According to GGA-PBE, K2ZnZrSe4 [F-43m, no. 216] has a crystal density of 2.557 g/cm^3, a mean nearest-neighbour distance of 2.976 Å, a unit-cell edge length a of 11.27 Å and a mean distance d_avg of the 2 nearest atoms from the Se site of 2.439 Å.

According to MACE-MPA-0 (machine-learned potential), LaGa2BO6 [R32, no. 155] has a cell volume per atom of 11.2 Å³ per atom.

At the PBE+D3(BJ) level, Hf2TiS6 [P-3m1] (+0.8% biaxial strain in the (0001) plane) shows a calculated lowest direct bandgap of 0.356 eV.

According to GGA-PBEsol, MgZnBiI [P3m1, no. 156] has a crystal density of 4.981 g/cm^3, a mean nearest-neighbour distance of 2.744 Å, a unit-cell edge length a of 4.805 Å, a length of lattice vector c of 7.095 Å and a mean distance d_avg of the 4 nearest atoms from the Bi site of 2.732 Å.

At the PET-OMAD-S (machine-learned potential) level, Li2Ba2Cd3Sn3 [Cm, no. 8] (-1.5% biaxial strain in the (100) plane) shows a cell volume per atom of 26.1 Å³ per atom.

At the HSE06@PBE level, Ga2AlN3 [Immm, no. 71] (+1% uniaxial strain along [001], other dimensions held) shows a calculated lowest direct bandgap of 2.465 eV. In the lab, Ga2AlN3 (alloy, P63mc) shows a band gap of 4.09 eV (film, photoluminescence peak).

At the HSE06@PBE level, In2SeS [P-6m2, no. 187] shows a calculated energy gap of 1.16 eV.

According to r²SCAN, Mg3SeTe2 [Imm2, no. 44] (+2.25% biaxial strain in the (010) plane, other dimensions held) has an E_strained − E_unstrained of 8.853 meV/atom and a mean in-plane normal stress in the tension-positive convention of 1.962 GPa.